DFT results

Calculations on Ag1 Cu1 P1 S4 [#82] (-1.5% biaxial strain in the (001) plane) with r²SCAN yield a volume of 21.5 Å³/atom.
With HISS, we obtain for TaSi2 [Fddd] a volume of 14.4 Å³/atom. In experiments on TaSi2 (P6422), the volume is 14.47 Å³/atom (diffraction).